DFT results

crystal	space group	system	experimental value	functional	remark	result
Au3In	P-3m1	-	Au3In (Pmmn): volume = 17.98 Å³/atom (diffraction)	DFT-PBEsol	-	atomic volume 18.5 Å^3/atom
trigonal Ge2 Sc2 Se5	P-3m1	-	-	rVV10	-	directional harmonic mean hole mass ⟨1/m_h*⟩⁻¹ 0.629 m_0; polycrystalline shear modulus in the Voigt-Reuss-Hill approximation 22.67 GPa; VRH Young's modulus 57.73 GPa; elastic tensor component C11 94.03 GPa; elastic tensor component C12 27.25 GPa
NaSr2SiBr	P4mm	-	-	PET-MAD-S 1.6 (machine-learned potential)	-	polycrystalline shear modulus in the Voigt-Reuss-Hill approximation 9.10 GPa; VRH Young's modulus 22.67 GPa; elastic tensor component C11 53.48 GPa; elastic tensor component C12 6.11 GPa; elastic tensor component C13 -0.17 GPa; elastic tensor component C33 25.65 GPa
orthorhombic Co1 Fe2 Mn1	Pmmm	-1.5% axial strain in the [100] direction	-	WC	-	magnetic moment 2.00 μB/atom
TiPtSi2	Pmn21	-	-	MACE-MPA-0 (machine-learned potential)	-	polycrystalline shear modulus in the Voigt-Reuss-Hill approximation 24.76 GPa; VRH Young's modulus 70.33 GPa; Voigt-Reuss-Hill Poisson ratio ν_VRH 0.420; speed of sound (longitudinal, polycrystalline) 4.555 km s⁻¹; transverse sound velocity v_t of the polycrystalline aggregate 1.691 km s⁻¹; Debye temperature from elastic wave velocities 235.2 K
rhombohedral Bi1 Li2 Nb1 O6	R3	-	-	DFT-PBEsol	-	atomic volume 11.8 Å^3/atom
SnSi3	P3m1	-	-	PET-OMAD-S (machine-learned potential)	without LO-TO splitting	top zone-centre optical mode 443 cm^-1
trigonal C4 Hf1 Si3	P3m1	-	-	DFT-r2SCAN	doubtful: it includes the strain energy of another functional's geometry	E_form -0.22 eV atom⁻¹